Calculated properties

Within DFT (PBEsol), BCd [R-3m] is found to have a resistivity times mean free path, ρλ (in the basal plane) of 8.277 10⁻¹⁶ Ω m² and a resistivity times mean free path, ρλ (along c) of 11.16 10⁻¹⁶ Ω m².
As<sub>2</sub>F<sub>2</sub>O<sub>6</sub>Zr [P-3m1] was studied in DFT (PBEsol) (remark: doubtful: it includes the strain energy of another functional's geometry), where its formation energy equals -1.97 eV/atom.
CdSbP [C2] (+1.5% uniaxial strain along [100]) was studied in B3LYP, where its lowest optical phonon at the zone centre (negative if imaginary) equals 47.76 cm⁻¹.
Within DFT (r2SCAN), As<sub>4</sub>Mg<sub>3</sub>Mo [Pmn2<sub>1</sub>] is found to have an electron effective mass of 0.98 m_e.
PtGe [R-3m] was studied in hybrid DFT (HSE06) (remark: doubtful: it includes the strain energy of another functional's geometry), where its formation energy equals -0.47 eV/atom. In experiments on PtGe (Pnma), the formation enthalpy is -90.79 kJ/mol (direct synthesis calorimetry).
Within DFT (PBEsol), Ag3Cu [Pm-3m] is found to have a lowest optical phonon at the zone centre (negative if imaginary) of 115.9 cm⁻¹.
Co<sub>3</sub>Ru<sub>3</sub>TaTi [P4mm] was studied in SevenNet-0 (machine-learned potential), where its shear modulus (Hill average) equals 44.80 GPa, its Young's modulus (Hill average) equals 125.8 GPa, its elastic constant C11 equals 248.5 GPa, its elastic constant C12 equals 191.2 GPa, its elastic constant C13 equals 201.7 GPa and its elastic constant C33 equals 285.5 GPa.
Within PBEsol+SOC, Ba2FeWO6 [Fm-3m] is found to have a magnetic moment of 0.40 μB/atom.
K<sub>2</sub>O<sub>8</sub>SSe [P1] was studied in MACE-MPA-0 (machine-learned potential), where its shear modulus (Hill average) equals 7.55 GPa, its Young's modulus (Hill average) equals 19.76 GPa, its highest zone-centre vibration of the computed cell equals 1169 cm⁻¹, its energy of mixing from KSO4 and KSeO4 in the P-1 structure equals 2.159 meV/atom, its Poisson's ratio (Hill average) equals 0.309 and its longitudinal speed of sound in a polycrystal equals 3.307 km/s.
CdPb<sub>3</sub>S<sub>2</sub>Se<sub>2</sub> [R3m] (+1.2% shear strain between [11-20] and [1-100]) was studied in PET-MAD-S 1.6 (machine-learned potential), where its energy relative to the unstrained cell equals 0.156 meV/atom and its shear stress equals 0.183 GPa.
Within DFT (r2SCAN), H<sub>5</sub>InK<sub>2</sub> [P4/mmm] is found to have a computed smallest direct gap of 1.937 eV.
Within vdW-DF3-opt2, CsHg<sub>2</sub>Li<sub>2</sub>RbSe<sub>4</sub> [Cmm2] is found to have an electron effective mass of 0.36 m_e.